First-principles data

1. BaRaCaSO6 [F-43m]: DFT-r2SCAN calculated direct band gap 3.694 eV
2. Sn3SSe5 [P3m1]: rVV10 calculated direct band gap 0.425 eV [expt.: Sn3SSe5 (alloy, P-3m1): optical gap = 1.41 eV (300 K, piezoreflectance)]
3. Cs2NaAsBr6 [Fm-3m]: sX-LDA calculated direct band gap 3.082 eV
4. LaAgOSe [P4/nmm], +2% uniaxial strain along [001]: r²SCAN+D3(BJ)-ATM calculated direct band gap 1.692 eV
5. Ba2ZnTe2F2 [P-4m2], +1.12% shear strain between [001] and [100]: GLLB-SC calculated direct band gap 2.709 eV
6. FrCsAgScCl6 [F-43m]: DFT-HSE06 calculated direct band gap 4.997 eV
7. Al5PBi2Sb2 [R3m], (0001) biaxial strain, ε = +1.6%: DFT-r2SCAN (remark: doubtful: the gap is so narrow that the bands may be crossed or inverted) calculated direct band gap 0.145 eV
8. ordered Sn0.5Ge0.5O2 [I-4m2], -2.4% biaxial strain in (001), no Poisson relaxation: WC calculated direct band gap 2.379 eV
9. cubic BAs [F-43m], +2% biaxial strain in the (110) plane, other dimensions held: DFT-PBEsol calculated direct band gap 2.916 eV [expt.: unstrained BAs (F-43m): smallest direct gap = 4.12 eV (298 K, ellipsometry)]
10. brookite (titanium dioxide): PBEsol+U calculated direct band gap 2.664 eV [expt.: band gap = 3.1 eV (brookite)]
11. SnAs2Se4 [R-3m]: DFT-HSE06 calculated direct band gap 0.710 eV, hole conductivity effective mass (directional harmonic mean) 0.252 mₑ
12. Rb4GaBr5 [I4]: r²SCAN0 calculated direct band gap 5.451 eV